La4Mn3Sb8 (P-4m2, #115); PBE; V/N: 28 A^3/atom
Co3Au3Sn2 (Amm2, #38); r2SCAN+rVV10; computed band-gap energy: 0.0 eV
Hf4CN3 (Pm-3m, #221); TPSS; density of electronic states g(E) within roughly 0.2 eV on either side of the Fermi level: 0.257 states/eV per atom
InGaAl4N6 (P3m1, #156); MACE-MPA-0+D3(BJ) (machine-learned potential); formation energy: -1.1 eV/atom
CeNi4Ge (Cmmm); MACE-MPA-0 (machine-learned potential); wavenumber of the lowest-lying optical phonon at the Brillouin zone centre (negative if imaginary): 87.17 cm^-1
GaGe2SbTe5 (P3m1); vdW-DF2; density of electronic states g(E) within roughly 0.2 eV on either side of the Fermi level: 0.271 states/eV per atom
Ga-I, uniaxial strain ∥ [010]: -2.4%, transverse dimensions constant; PBEsol (remark: without LO-TO splitting); highest phonon wavenumber at q = 0 (without LO–TO splitting): 245 cm^-1; vs experiment: unstrained Ga (Cmce): highest zone-centre phonon = 246 cm⁻¹ (Raman scattering)
ordered InP0.5As0.5 (P3m1, #156); r2SCAN (remark: without LO-TO splitting); highest phonon wavenumber at q = 0 (without LO–TO splitting): 328 cm^-1